At the HISS level, CuCl3 (#12) (-3.6% axial strain along [001] at fixed cross-section) shows a magnetic moment per atom of 0.0 μ_B/atom.
According to r2SCAN, TiCo2Pt (#123) (-2.25% isotropic strain within the (001) plane) (remark: doubtful) has a magnetic moment per atom of 0.5 μ_B/atom.
At the HSE06 level, V3Zn (#223) (in the V3Au lattice) shows a magnetic moment per atom of 0.7 μ_B/atom.
According to r2SCAN+rVV10, VAuAl (#194) (remark: not the ground state) has a magnetic moment per atom of 0.9 μ_B/atom.
At the HSE06 level, ErSi2 (I41/amd) (remark: doubtful: it relaxed to a cell whose proportions differ from the given one's by over 8%) shows a magnetic moment per atom of 0.7 μ_B/atom.
According to HISS, VSn3 (#139) has a magnetic moment per atom of 0.8 μ_B/atom.
According to LDA, Cu3Au-type MnZn3 (remark: not the ground state) has a magnetic moment per atom of 0.4 μ_B/atom.
At the HSE06 level, MnAl2Te4 (#121) (+1.12% [001]/[110] shear strain) shows a magnetic moment per atom of 0.0 μ_B/atom.
According to PBEsol, ZrCr2 (#227) (in the NbCr2 lattice) has a magnetic moment per atom of 0.0 μ_B/atom.
At the PBEsol level, RbOsF6 (#166) (in the CsOsF6 lattice) shows a magnetic moment per atom of 0.4 μ_B/atom.
At the r2SCAN+rVV10 level, NbCoGa2 (P4/mmm) (-2% uniaxial strain along [100]) shows a magnetic moment per atom of 0.1 μ_B/atom.
According to HISS, CoMo3 (#71) (+1% axial strain along [001] at fixed cross-section) has a magnetic moment per atom of 0.6 μ_B/atom.
According to B3LYP, ilmenite-type nickel titanate (uniaxial strain ε = -0.5% along [0001]) (remark: not the ground state) has a magnetic moment per atom of 0.4 μ_B/atom. In the lab, unstrained NiTiO3 (R-3) shows a saturation moment per atom of 0.446 μB (in a saturating field, 1.5 K, pulsed-field magnetisation).
At the r2SCAN+rVV10 level, L11 CuNi (#166) (remark: doubtful) shows a magnetic moment per atom of 0.2 μ_B/atom.
According to HSEsol, BaVO2 (#166) (remark: not the ground state) has a magnetic moment per atom of 0.8 μ_B/atom.
According to rev-vdW-DF2, Mn2CoZn (#99) (-0.75% isotropic strain within the (100) plane) has a magnetic moment per atom of 1.6 μ_B/atom.
At the r2SCAN level, HfMnPdRh (#216) shows a magnetic moment per atom of 1.2 μ_B/atom.
According to MS1, MnIn (#191) (uniaxial strain ε = +2% along [11-20]) has a magnetic moment per atom of 1.8 μ_B/atom.
According to PBEsol+U, LuNiF6 (#148) has a magnetic moment per atom of 0.4 μ_B/atom.
According to PBEsol, Sc2Fe2Al (#71) has a magnetic moment per atom of 0.2 μ_B/atom.
According to LDA, ZrNbFe2 (#123) (remark: doubtful) has a magnetic moment per atom of 0.3 μ_B/atom.
According to PBEsol+SOC, CoPt8 (I4/mmm) (+1.5% biaxial strain in the (001) plane) has a magnetic moment per atom of 0.4 μ_B/atom.
According to HSE06, ZrCoNiGa (#44) has a magnetic moment per atom of 0.5 μ_B/atom.
According to rVV10, Fe2Ga2S5 (P-3m1) (+2.4% uniaxial strain along [11-20]) (remark: not the ground state) has a magnetic moment per atom of 0.8 μ_B/atom.
According to HSE06, Zr2VAl3 (R-3m) (+2.4% uniaxial strain along [0001]) has a magnetic moment per atom of 0.3 μ_B/atom.
According to WC, titanium arsenide (#187) has a magnetic moment per atom of 0.4 μ_B/atom.
According to optB88-vdW, L12 Ni3Fe (#221) has a magnetic moment per atom of 1.2 μ_B/atom. Experimentally, Ni3Fe (Pm-3m) has a saturation moment per atom of 1.2 μB (Cu3Au type, ordered, approximate).
At the r2SCAN+rVV10 level, Mg3FeO4 (#221) (remark: not the ground state) shows a magnetic moment per atom of 0.0 μ_B/atom.
At the r2SCAN+rVV10 level, La2Cr2O3S2 (I4/mmm) (remark: not the ground state) shows a magnetic moment per atom of 0.9 μ_B/atom.
According to r2SCAN, Sc2HfVO (P4/mmm) (on the lattice of Sc2HfNbO) has a magnetic moment per atom of 0.4 μ_B/atom.
According to HSE06, MnMoF6 (#148) has a magnetic moment per atom of 0.9 μ_B/atom.
According to PBEsol, ScPtCo2 (P4/mmm) (at 10 GPa) (remark: doubtful: it relaxed to a cell whose proportions differ from the given one's by over 8%) has a magnetic moment per atom of 0.6 μ_B/atom.